| Compound | Space group | System | Functional | Volume [Å³/atom] | experiment |
|---|---|---|---|---|---|
| NbI4 | P4/mcc, tetragonal | - | PBE | 53.4 | - |
| Li3La | Fm-3m | - | vdW-DF-cx | 26.1 | - |
| Sn2AgNi2 | P3m1, trigonal | - | PBEsol | 16.6 | - |
| WSTe | P-3m1, trigonal | (0001) in-plane biaxial strain of -1.5% | PBE+D3(BJ) | 20.2 | - |
| Ge2In2STe4 | Cm, monoclinic | - | SevenNet-l3i5 (machine-learned potential) | 30.3 | - |
| Bi3SbSeTe5 | Pm | - | PBE+D3(BJ) | 32.2 | - |
| Mo4V | Fmmm, orthorhombic | uniaxial strain ε = -1.5% along [100] | PBE | 15.2 | - |
| Ga5BP6 | Cm, monoclinic | - | PBEsol | 18.4 | - |
| TiPbS3 | Pm-3m, cubic | pressurized to 6 GPa | r²SCAN | 20.3 | - |
| HfSiC2 | P63mc, hexagonal | - | PBEsol | 12.9 | - |
| BaCaTi2O6 | P4mm | - | PBE | 13.0 | - |
| TiHfC | R3m, rhombohedral | (10-10) in-plane biaxial strain of +1% | PBE | 15.1 | - |
| InB3N4 | Imm2, orthorhombic | - | r2SCAN+rVV10 | 11.1 | - |
| ordered Cd0.5Zn0.5Te | P-4m2, tetragonal | - | PBE | 32.7 | - |
| ordered AlP0.5As0.5 | R3m, rhombohedral | - | GFN1-xTB (tight binding) | 21.4 | - |
| γ-CuI | - | (111) in-plane biaxial strain of -2.25% | PBEsol | 25.6 | unstrained CuI (F-43m): volume 27.74 Å³/atom (diffraction) |